Calculations on the (110) surface of Cs2ThH2S4 (P-1) (6.5 Å film) with r²SCAN yield a valence band maximum below the vacuum level of 4.81 eV. With optB88-vdW, we obtain for a Ca atom occupying an Y lattice site (Ca_{Y}) in cubic Mn1 Ni4 Y1 (F-43m) (1 of 4 replaced) a DOS within ~0.4 eV of EF of 0.871 states/eV per atom, a spin polarization around the Fermi energy of -34.27 %, a net μ_spin per cell of 21.96 μ_B and a maximum spin magnetic moment on a single atom of 4.007 μ_B. Measurements on Br1 La1 O1 (P4/nmm) find a volume of 21.31 Å³/atom (diffraction). With PBEsol, we obtain for tetragonal Br1 La1 O1 (P4/nmm) a volume of 20.7 Å³ per atom. Calculations on the (110) surface plane of tetragonal Ag4 Mg5 Pd1 (P4/mmm) (film 9.2 angstroms in thickness) with PBEsol yield an electron work function of 4.06 eV. With PBEsol, we obtain for the (100) surface plane of tetragonal C3 Hf1 Ti2 (I4/mmm) (film 9.4 angstroms in thickness) a DOS within ~0.2 eV of EF of 0.342 states/eV per atom. With HISS, we obtain for orthorhombic In1 Pd2 Pt6 (Imm2) a DOS within ~0.4 eV of EF of 0.620 states/eV per atom and a formation energy referenced to the I4/mmm phases of Pt8In and Pd8In of -18.51 meV per atom. With HSE06, we obtain for the (11-20) surface of CaBSi (P-6m2) (10.6 Å film) (remark: doubtful: it includes the strain energy of another functional's geometry) a surface energy per unit area of 1.56 J m-2. With MS1, we obtain for hexagonal Pd1 Sc6 Si2 (P-62m) a computed energy band gap of 0.00 eV.